Calculations on NaCu2NbS4 (space group Ama2) with r²SCAN+rVV10 yield a calculated E_g (direct) of 1.87 eV.
With HSE06, we obtain for Na2GaAlSi2 (space group P-6m2) a calculated E_g (direct) of 1.07 eV.
Calculations on KMgP (space group P4/nmm) with r²SCAN yield a calculated E_g (direct) of 2.33 eV.
Calculations on AuAlSe2 (space group Cc) with r²SCAN yield a calculated E_g (direct) of 2.40 eV.
With r²SCAN, we obtain for KNbS3 (space group Cmc21) a calculated E_g (direct) of 0.98 eV.
With HSE06, we obtain for calcium magnesium nitride (space group P-3m1) a calculated E_g (direct) of 3.28 eV, a ρ of 2.97 g/cm³ and an E_hull (compound itself excluded from the hull) of -46 meV per atom. In experiments on it, the band gap is 3.2 eV (trigonal P-3m1, powder, 300 K, diffuse reflectance).
With HSE06, we obtain for NaInTe2 (space group I4/mcm) a calculated E_g (direct) of 1.53 eV.
With HSE06, we obtain for Na2Ca3CuSb3 (space group Amm2) a calculated E_g (direct) of 1.22 eV and a ρ of 4.08 g/cm³.
With r²SCAN+rVV10, we obtain for CrSI (space group Pmmn) a calculated E_g (direct) of 0.81 eV.
Calculations on Cs2TlSbI6 (space group R-3) with HSE06 yield a calculated E_g (direct) of 1.53 eV.
With HSE06+D3, we obtain for Zn2BeH2F4 (space group C2) a calculated E_g (direct) of 6.32 eV and a ρ of 3.34 g/cm³.
Calculations on chalcopyrite MgSnP2 with HSE06 yield a calculated E_g (direct) of 2.14 eV.
Calculations on ferroelectric lithium tantalate (space group R3c) with HSE06 yield a calculated E_g (direct) of 5.45 eV. Experiment gives it a smallest direct gap of 4.9 eV (298 K).
Calculations on NaAg(IO3)2 (space group P21/c) with HSE06 yield a calculated E_g (direct) of 4.16 eV.
With HSE06+D3, we obtain for AsSBr (space group Pna21) a calculated E_g (direct) of 3.02 eV, a ρ of 4.16 g/cm³ and an E_hull (compound itself excluded from the hull) of -11 meV per atom.
Calculations on Rb2PdC2 (space group P-3m1) with HSE06 yield a calculated E_g (direct) of 2.42 eV. As measured, it has a smallest direct gap of 2.77 eV (powder, diffuse reflectance).